GeSi3O8 (space group C2/m) (-1% uniaxial strain along [001]) was studied in LDA, where its lattice parameter a equals 8.460 Å, its unit-cell parameter b equals 5.459 Å, its c lattice constant equals 4.179 Å, its density equals 4.902 g/cc, its mean distance to the closest neighbouring atom equals 1.772 Å and its minimum first-shell distance around Si equals 1.756 Å.

Hg<sub>3</sub>Mg<sub>3</sub>S<sub>4</sub>Se<sub>2</sub> (space group Cm) was studied in SevenNet-l3i5 (machine-learned potential), where its enthalpy of formation equals -0.65 eV atom⁻¹.

CrIr<sub>3</sub> (space group Pm-3m) was studied in LDA, where its calculated bandgap equals 0.00 eV.

N<sub>2</sub>OTi<sub>2</sub>Zr (space group I4mm) ((100) in-plane biaxial strain of +1%) was studied in PBEsol, where its atomic volume equals 10.4 Å3/atom.

Mg2ZnO3 (space group P-6m2) (+1% biaxial strain in the (0001) plane) was studied in PET-OMAD-S (machine-learned potential), where its atomic volume equals 11.3 Å3/atom.

In experiments on BiBrTe (ambient-pressure layered phase, BiTeI type, P3m1), the highest zone-centre phonon is 152 cm⁻¹ (single crystal, 300 K, Raman spectroscopy). Within r2SCAN+D3(BJ), BiBrTe (space group P6<sub>3</sub>mc) (remark: without LO-TO splitting) is found to have a highest Γ-point phonon frequency of 168 cm⁻¹.

Within GLLB-SC, a sheet of ZnBi2Te4 is found to have a directional harmonic mean hole mass ⟨1/m<sub>h</sub>*⟩⁻¹ of 0.456 m₀.

SbAlSe2Te (space group R3m) was studied in SevenNet-l3i5+D3(BJ) (machine-learned potential), where its enthalpy of formation equals -0.41 eV atom⁻¹.

Within PBEsol, Ag<sub>2</sub>CuSn (space group P-6m2) is found to have an atomic volume of 17.5 Å3/atom.

N<sub>4</sub>O<sub>4</sub>SbTa<sub>3</sub> (space group Cm) was studied in PET-OMat-S (machine-learned potential), where its softest optical mode frequency at q = 0 (negative if unstable) equals 76.72 cm⁻¹.

Within r2SCAN, K3ClI2 (space group P-3m1) is found to have an atomic volume of 39.7 Å3/atom.

ordered NbSSe<sub>0.5</sub>Te<sub>0.5</sub> (space group P3m1) (P3m1 site ordering, fraction of unlike pairs = 27%) was studied in PBEsol (remark: doubtful: it includes the strain energy of another functional's geometry), where its relative energy vs. the P3m1 ordering with 23% heteroatomic pairs equals -6.043 meV/atom.